[PBEsol] Ag3Al in Imm2, orthorhombic (remark: without LO-TO splitting): highest Γ-point phonon frequency = 241 cm-1
[PBEsol] BaSrCa2P2O in I4mm: minimum optical phonon frequency ω_min at the Γ point (imaginary modes negative) = 80.33 cm-1
[MACE-MPA-0 (machine-learned potential)] CoAlCu in I4mm, tetragonal: VRH shear modulus G = 64.15 GPa, aggregate Young's modulus Y (VRH) = 168.6 GPa, Poisson's ratio νH in the Hill approximation = 0.314, polycrystalline P-wave velocity = 5.812 km s⁻¹, transverse acoustic velocity vT in polycrystalline form = 3.027 km s⁻¹, Debye temperature (elastic) = 442.8 K
[LDA] Ir2O3 in R-3c: hole eff. mass (directional harmonic avg.) = 3.785 mₑ
[PBEsol] W3Rh5 in Amm2, orthorhombic: electrical resistivity at 300 K = 26.6 micro-ohm cm
[AK13] RbCN in Pmmn, orthorhombic (remark: doubtful): hole eff. mass (directional harmonic avg.) = 5.388 mₑ
[r2SCAN] SrAlInSnO6 in R3, rhombohedral: static relative permittivity = 9.1
[PBEsol] baddeleyite-type TiO2: volume = 9.5 Å³/atom; vs observed: volume 8.68 Å³/atom (diffraction)
[r2SCAN] ordered GaP0.25Sb0.75 in Cm, monoclinic, -1.6% biaxial strain in the (001) plane (remark: without LO-TO splitting): highest Γ-point phonon frequency = 330 cm-1
[PBEsol] ordered Cd0.5Zn1.5PbO4 in R-3m, rhombohedral: minimum optical phonon frequency ω_min at the Γ point (imaginary modes negative) = 82.34 cm-1
[HSE06] orthorhombic Cu2GeSe3 in Imm2, -0.5% biaxial strain in the (001) plane: volume = 21.8 Å³/atom; vs observed: unstrained Cu2GeSe3 (Cc): volume 21.48 Å³/atom (293 K, diffraction)
[vdW-DF-cx] Al2SeSCl2 in P-1, triclinic: hole eff. mass (directional harmonic avg.) = 1.897 mₑ
[r2SCAN+SOC] TaMoN2 in P-6: enthalpy of formation = -0.87 eV atom⁻¹
[PET-OMat-S (machine-learned potential)] InGaAlN3 in P3m1, trigonal: volume = 12.8 Å³/atom
[PBEsol] Pt2PdAl in P4/mbm, tetragonal: single-crystal elastic constant C33 = 257.2 GPa, single-crystal elastic constant C44 = 82.36 GPa, Poisson's ratio νH in the Hill approximation = 0.372, polycrystalline P-wave velocity = 4.499 km s⁻¹, transverse acoustic velocity vT in polycrystalline form = 2.029 km s⁻¹, Debye temperature (elastic) = 278.8 K
[PBEsol] Hf2WRu in P4/mmm, tetragonal: enthalpy of formation = -0.30 eV atom⁻¹
[r2SCAN+D3(BJ)] ordered Hf0.5Ti0.5SeTe in P2/m, monoclinic, +2% uniaxial strain along [010], other dimensions held: DOS near EF (about ±0.2 eV) = 0.202 states/eV per atom, total energy per atom referenced to zero strain = 2.255 meV per atom, applied uniaxial stress (σ > 0 for tension) = 1.593 GPa
[r2SCAN] ordered In0.4Ga0.2Al0.4P in I-4m2, tetragonal: single-crystal elastic constant C13 = 59.95 GPa, single-crystal elastic constant C33 = 119.1 GPa, single-crystal elastic constant C44 = 57.48 GPa, Poisson's ratio νH in the Hill approximation = 0.265, HV (empirical estimate) = 6.731 GPa, polycrystalline P-wave velocity = 6.084 km s⁻¹
[PBEsol] Y3Au2Si in P4/mmm: theoretical bandgap = 0.00 eV
[r2SCAN] wolframite NiWO4, -0.75% biaxial strain in the (010) plane (remark: not the ground state): volume = 10.5 Å³/atom; vs observed: unstrained NiWO4 (P2/c): volume 10.65 Å³/atom (diffraction)
[r2SCAN+rVV10] BSe in R-3m: volume = 16.2 Å³/atom
[r2SCAN] Zr3CuPd2Al3 in P-62m, hexagonal: enthalpy of formation = -0.68 eV atom⁻¹
[HSE06] ordered In2STe1.5Se0.5 in P1, triclinic, -1% biaxial strain in the (010) plane (remark: without LO-TO splitting): highest Γ-point phonon frequency = 342 cm-1
[PBEsol+DMFT] L12 TaCo3: maximum long-time d-shell magnetic moment in the paramagnetic phase = 0.204 Bohr magnetons, largest equal-time local magnetic moment of any d shell = 1.438 Bohr magnetons, QP mass enhancement = 1.468
[r2SCAN] Pb2PtSeS2 in C2/c, monoclinic: theoretical bandgap = 0.00 eV
[r2SCAN] ordered Zn0.5Hg0.5Te in Pmn2_1, orthorhombic, at 1 GPa: lattice parameter a = 4.439 Å, cell parameter along the b axis = 8.915 Å, length of lattice vector c = 6.291 Å, crystal density = 6.954 g/cc, avg. NN distance rNN = 2.672 Å, ⟨d⟩ from the Zn site to its 4 NNs = 2.643 Å
[PBEsol] Ag5In in R32, rhombohedral (remark: without LO-TO splitting): highest Γ-point phonon frequency = 168 cm-1
[HSE06] Pd2CuSn in I4/mmm, tetragonal, -1.5% biaxial strain in the (010) plane: DOS near EF (about ±0.2 eV) = 0.303 states/eV per atom, ⟨vF⟩ = 10.02 10⁵ m/s, average of the two in-plane principal stresses (tension taken as positive) = -1.252 GPa
[r2SCAN] LiInGeF6 in P312, trigonal: theoretical lowest direct bandgap = 4.263 eV
[PET-OMAD-S (machine-learned potential)] LaPd2Au in R-3m, rhombohedral: volume = 21.2 Å³/atom
[HSE06] ordered Rb0.5Li0.5CuBr2 in I222, orthorhombic: theoretical lowest direct bandgap = 4.293 eV
[PET-OMat-S (machine-learned potential)] Cu2ZnI4 in P-42m, tetragonal: minimum optical phonon frequency ω_min at the Γ point (imaginary modes negative) = 48.44 cm-1